[PBEsol] Hg4S3Te in I-42m, I-42m order: formation enthalpy = -0.15 eV per atom
[PET-MAD-S 1.6+D3(BJ) (machine-learned potential)] Cd4HgS5 in Imm2: formation enthalpy = -0.74 eV per atom
[revPBE] K6TaNbSe8 in R3 (remark: doubtful: it includes the strain energy of another functional's geometry): formation enthalpy = -1.09 eV per atom
[LAK] Pb5CdTe6 in C2/m: formation enthalpy = -0.48 eV per atom
[PET-OMat-S (machine-learned potential)] WReS3Te in P3m1 (remark: doubtful: it includes the strain energy of another functional's geometry): formation enthalpy = -0.30 eV per atom
[PET-MAD-S 1.6 (machine-learned potential)] Ga3AlAs4 in P-4m2: formation enthalpy = -0.49 eV per atom
[r2SCAN] HfZrO4 in P-4m2 (remark: doubtful: it includes the strain energy of another functional's geometry): formation enthalpy = -3.82 eV per atom
[PBE+D3(BJ)] Re2SSe3 in P-3m1: formation enthalpy = -0.17 eV per atom
[PBE] Heusler FeCo2Ge in Fm-3m (remark: doubtful: it includes the strain energy of another functional's geometry): formation enthalpy = -0.12 eV per atom; vs expt.: formation enthalpy = -46.39 kJ/mol (powder, 298 K, high-temperature direct synthesis calorimetry)
[MACE-MPA-0 (machine-learned potential)] ScYAl2O6 in Imm2: formation enthalpy = -3.38 eV per atom
[optB88-vdW] Mg3ZnS4 in P4/mmm: formation enthalpy = -1.56 eV per atom
[rev-vdW-DF2] TaHfS2Se2 in P-6m2: formation enthalpy = -1.12 eV per atom
[LDA] Ge2SiC2 in R3m: formation enthalpy = 0.73 eV per atom
[r2SCAN+rVV10] WNb3STe7 in Pm: formation enthalpy = -0.44 eV per atom
[PBEsol] Cd3HgZnTe5 in Cm: formation enthalpy = -0.33 eV per atom
[PBEsol] TaVS5 in C2/m: formation enthalpy = -0.43 eV per atom
[LDA] Ni2GeSi in Pmn21 (remark: doubtful: it includes the strain energy of another functional's geometry): formation enthalpy = -0.49 eV per atom
[TPSS] VMn2 in P63/mmc (remark: doubtful: it includes the strain energy of another functional's geometry): formation enthalpy = -0.11 eV per atom
[LAK] BaPbTi2O6 in Pmm2 (remark: doubtful: it includes the strain energy of another functional's geometry): formation enthalpy = -3.04 eV per atom
[PBE+D3] InAlP2 in P-4m2 (remark: doubtful: it includes the strain energy of another functional's geometry): formation enthalpy = -0.43 eV per atom
[PBEsol] PtNi3GeSi3 in Pm: formation enthalpy = -0.54 eV per atom
[PET-OMAD-S (machine-learned potential)] Ta2W3Ge5Si5 in Cm: formation enthalpy = -0.27 eV per atom
[PBE] Tl2CdSnTe4 in I-42m: formation enthalpy = -0.31 eV per atom
[PBE] Ca2Ni2Ge in Fdd2: formation enthalpy = -0.43 eV per atom